Crystal, Space group, Functional, Calculated E_g [eV], expt.
orthorhombic Ba2PdO3, "Immm, orthorhombic", r2SCAN meta-GGA, 0.29, -
K2Zn(SO4)2·6H2O Tutton salt, -, r2SCAN+U+rVV10, 5.64, -
CsBO2, R-3c, r2SCAN meta-GGA, 4.39, -
triclinic Mg4ZrN4, "P-1, triclinic", HSE06 hybrid DFT, 2.41, -
tetragonal Na2MgH4, "I4/mmm, tetragonal", HSE06 hybrid DFT, 4.54, -
cubic Mg6SiO8, "Fm-3m, cubic", HSE06 hybrid DFT, 6.84, -
trigonal Li2CdO2, "P-3m1, trigonal", DD-RSH-CAM with spin-orbit coupling, 5.01, -
tetragonal Si2BP, "I-42d, tetragonal", r2SCANh, 1.00, -
monoclinic AgCdGaS3, "Cm, monoclinic", HSE06 hybrid DFT, 1.54, -
cubic KLiBaZnF6, "F-43m, cubic", r2SCAN meta-GGA, 6.67, -
β-BaCu2S2, -, HSE06 hybrid DFT, 1.44, BaCu2S2 (phase not stated): band gap = 2.3 eV
K2SiN2, Ibam, HSE06 hybrid DFT, 3.22, -
VP4, C2/c, r2SCAN meta-GGA, 0.29, -
K3BAs2, C2/c, HSE06 hybrid DFT, 2.03, -
cubic Ti6Co7Al17, "Fm-3m, cubic", r2SCAN meta-GGA, 0.00, -
monoclinic CuSn2As3, "Cc, monoclinic", r2SCAN meta-GGA, 0.00, -
tetragonal Sr3MnTiO7, "I4mm, tetragonal", HSE06 hybrid DFT, 2.03, -
monoclinic SrCa5O6, "C2/m, monoclinic", G0W0 with spin-orbit coupling, 6.28, -
monoclinic TlSrF5, "C2/c, monoclinic", G0W0 with spin-orbit coupling, 6.11, -
rhombohedral CdAlSbTe, "R3m, rhombohedral", DD-RSH-CAM with spin-orbit coupling, 1.64, -
rhombohedral Rb2KMg3H9, "R-3m, rhombohedral", r2SCAN meta-GGA, 3.53, -
orthorhombic Th4NSe3, "Cmmm, orthorhombic", r2SCAN meta-GGA, 0.00, -
Ga2SnSiS6, Fdd2, G0W0 with spin-orbit coupling, 2.85, -
(HI)(I2), P-1, HSE06 hybrid DFT, 1.73, -
trigonal K8Sb2Se, "P3m1, trigonal", r2SCAN meta-GGA, 0.71, -
Li5PS4Cl2, Amm2, HSE06 hybrid DFT, 3.85, -
rhombohedral Na6TeO6, "R-3, rhombohedral", HSE06 hybrid DFT, 3.69, -
orthorhombic Na2CdCl4, "Pbam, orthorhombic", HSE06 hybrid DFT, 5.12, -
rhombohedral CsBrF6, "R-3, rhombohedral", HSE06 hybrid DFT, 5.26, -
Hf3Ge2, P4/mbm, r2SCAN meta-GGA, 0.00, "band gap = 0 eV (metallic, no gap)"
monoclinic Sb2(SeO3)2(SeO4), "C2/c, monoclinic", GW (G0W0@r2SCAN), 6.05, -
tetragonal MgCdTe2, "P-4m2, tetragonal", HSE06 hybrid DFT, 2.31, -